With rev-vdW-DF2, we obtain for TiTaSe$_4$ (space group P$\bar{3}$m1) a DOS near E$_F$ (about ±0.2 eV) of 0.468 states/eV per atom.

With PBE, we obtain for LiPbN (space group P4$_2$/mmc) a lowest Γ-point phonon frequency excluding acoustic modes (imaginary reported as negative) of -41.35 cm⁻¹.

Calculations on AgAl$_3$ (space group C2/m) (initialized in the C2/m phase) with PBE yield a DOS near E$_F$ (about ±0.2 eV) of 0.368 states/eV per atom and a ΔE (vs. P$\bar{1}$ phase) of 0.01 meV per atom.

Calculations on Sc2O2Se (space group I-4m2) with PBE (remark: without LO-TO splitting) yield a maximum zone-center phonon frequency (no LO-TO splitting) of 569 cm⁻¹.

Calculations on ordered In$_{0.75}$Al$_{0.25}$N (space group C2/m) with r2SCAN yield a density of 7.626 g/cm3, a mean NN distance of 2.156 Å, a cell parameter a of 10.04 Å, a cell length b of 4.565 Å, a lattice constant c of 9.058 Å and a β angle of the conventional unit cell of 116.2 deg.

Calculations on 1T-SnSe2 (space group P-3m1) with r2SCAN+rVV10 yield a V/N of 26 Å^3/atom. Measurements on it find a volume of 25.64 Å³/atom (diffraction).

With BLYP+D3, we obtain for Mg$_2$Cd$_2$Zn$_3$O$_7$ (space group R3m) (-1.2% equibiaxial strain in (0001)) a theoretical energy gap of 0.2 eV.

With LDA+U, we obtain for Li3SbNi2O6 (space group C2/c) (remark: doubtful: it includes the strain energy of another functional's geometry) a configurational energy relative to the ordered C2/m structure containing 67% unlike pairs of 99.35 meV per atom.

Calculations on TaMn$_4$Al$_8$ (space group I4/mmm) with BLYP yield a ΔE$_f$ of -0.3 eV/atom.

Calculations on ordered Sn$_{0.2}$Si$_{0.8}$C (space group P3m1) with PBEsol yield a directionally averaged hole effective mass (harmonic mean) of 0.601 mₑ.

Calculations on Ga$_5$AlN$_6$ (space group R3) with PET-OMat-S (machine-learned potential) yield a lowest Γ-point phonon frequency excluding acoustic modes (imaginary reported as negative) of 149.3 cm⁻¹.

Calculations on CoNi4Si10 (space group I4/m) (+2% biaxial strain in the (001) plane, other dimensions held) with PBEsol (remark: doubtful) yield an E$_{strained}$ − E$_{unstrained}$ of 11.09 meV per atom.

Calculations on Li$_2$Sr$_2$CTe (space group Pmn2$_1$) (ε_[100] = +1.6%, uniaxial) with PBE yield a directionally averaged hole effective mass (harmonic mean) of 0.389 mₑ.

Calculations on Pd$_2$In (space group P6$_3$/mmc) (pressure: 6 GPa) with SCAN yield a DOS near E$_F$ (about ±0.2 eV) of 0.330 states/eV per atom.

Calculations on SnMoSe$_4$ (space group P2/m) with LDA yield a V/N of 22 Å^3/atom.

With PBEsol, we obtain for PbAl$_2$ZrO$_6$ (space group P4/mmm) a lowest Γ-point phonon frequency excluding acoustic modes (imaginary reported as negative) of -249.2 cm⁻¹.

Calculations on CrVO4-type FePO$_4$ with PBE yield a magnetization M of 0.8 μB/atom.

With PBE, we obtain for zinc-blende GaAs (space group F-43m) (remark: without LO-TO splitting) a maximum zone-center phonon frequency (no LO-TO splitting) of 250 cm⁻¹. In the lab, GaAs (F-43m) shows a highest zone-centre phonon of 267.5 cm⁻¹ (zone-centre TO phonon).

Calculations on ordered BaHf$_{0.5}$Zr$_{0.5}$O$_3$ (space group Fm$\bar{3}$m) with PBEsol yield a lowest Γ-point phonon frequency excluding acoustic modes (imaginary reported as negative) of 29.15 cm⁻¹.

Calculations on ordered W$_{0.25}$Mo$_{0.75}$S$_{1.25}$Se$_{0.75}$ (space group Cm) (+2.4% equibiaxial strain in (100)) with r2SCAN+D3(BJ)-ATM yield an electron effective mass m* of 0.55 mₑ.

Calculations on Pt$_2$AgZn (space group Pmmm) (-1% equibiaxial strain in (100)) with PET-MAD-S 1.6 (machine-learned potential) yield a lowest Γ-point phonon frequency excluding acoustic modes (imaginary reported as negative) of 76.06 cm⁻¹.

With PBEsol, we obtain for MnFe (space group P4/mmm) (ε_[001] = +0.8%, uniaxial) (remark: doubtful) a V/N of 10 Å^3/atom.

Calculations on TiPt$_3$Si$_3$Ge (space group Pm) (ε_[010] = -2%, uniaxial) with PBE yield a V/N of 16 Å^3/atom.

Calculations on Cd$_6$S$_5$Se (space group P3m1) with LDA yield a directionally averaged hole effective mass (harmonic mean) of 0.275 mₑ.

Calculations on ordered Hf$_{0.6}$Zr$_{0.4}$N (space group Immm) (-2% equibiaxial strain in (100)) with PBE yield a V/N of 12 Å^3/atom.

Calculations on fcc Ti with LDA yield a V/N of 16 Å^3/atom. Experimentally, Ti (P63/mmc) has a volume of 17.64 Å³/atom (diffraction).

Calculations on Li$_4$PCl (space group R$\bar{3}$m) (-3% equibiaxial strain in (0001)) with GW (G₀W₀@PBE) yield a theoretical energy gap of 1.8 eV.

With PBEsol, we obtain for rock salt TiB (space group Fm$\bar{3}$m) a DOS near E$_F$ (about ±0.2 eV) of 0.595 states/eV per atom, a Fermi-surface average of v$_F$ of 5.776 10⁵ m/s, a Hill-averaged shear modulus G$_H$ of 83.75 GPa, a VRH-averaged elastic modulus E of 218.2 GPa, a single-crystal elastic constant C11 of 442.6 GPa and a single-crystal elastic constant C12 of 55.19 GPa. In experiments on TiB (phase not stated), the Young's modulus is 371 GPa (reinforcing phase in titanium alloy).

With SCAN, we obtain for TaNbAsP (space group Imm2) a DOS near E$_F$ (about ±0.2 eV) of 0.142 states/eV per atom.

With revPBE, we obtain for In$_2$GeSiO$_7$ (space group Cm) a theoretical E$_g$^dir of 2.564 eV.

Calculations on PbHg$_5$S$_2$Se$_4$ (space group Cm) with MACE-MPA-0 (machine-learned potential) yield a ΔE$_f$ of -0.2 eV/atom.

With PBE, we obtain for ScAlO$_3$ (space group Cm) (+1% equibiaxial strain in (100)) a theoretical energy gap of 3.9 eV.